Simulation summary

When Heusler FeCo2Si ((001) biaxial strain, ε = +0.5%) is calculated with DFT (PBEsol), the Fermi-surface average of vF is 2.660 10⁵ m/s, the largest local magnetic moment (spin contribution) is 2.672 μB, the strain energy is 0.273 meV atom⁻¹ and the average in-plane stress (tensile positive) is 1.052 GPa. Experimentally, unstrained FeCo2Si (L2_1 full Heusler, Fm-3m) has an ordered moment of 2.6 μB (for Fe, 300 K, XMCD at L2).
We ran DFT (PBEsol) on TaNbO5 in P2_1/m and found that its d_min(Ta–first shell) is 1.875 Å and its maximum first-shell Ta–neighbour separation r_max is 2.194 Å.
We ran DFT (PBE) on SrAl6ZrO12 in C2 ((100) biaxial strain, ε = -2%) and found that its hole effective mass mh* harmonically averaged over directions is 2.330 m₀, its strain energy is 6.220 meV atom⁻¹ and its average in-plane stress (tensile positive) is -3.914 GPa.
We ran optB88-vdW on GaN in Fmm2 (pressurized to 1.5 GPa) (remark: without LO-TO splitting) and found that its maximum zone-center phonon frequency (no LO-TO splitting) is 711 1/cm. Measurements on GaN (F-43m) at ambient pressure find a highest zone-centre phonon of 552 cm⁻¹.
When CoRh in C2/m is calculated with MACE-MPA-0 (machine-learned potential), the lowest q = 0 optical phonon frequency ν_opt (minus sign if imaginary) is 99.96 1/cm.
We ran PET-MAD-S 1.6 (machine-learned potential) on Rb2Zn3GeAs4 in C222 ((001) biaxial strain, ε = +2%) and found that its volume per atom is 25 A^3/atom.
We ran DFT-LDA on cubic perovskite PbTiO3 (pressurized to 4 GPa) and found that its hole effective mass mh* harmonically averaged over directions is 0.413 m₀.
We ran HSE06@PBE on Zn2Hg2S3Se in Pmm2 (under uniaxial strain of -1.6% in the [100] direction) and found that its calculated band-gap energy is 1.2 eV.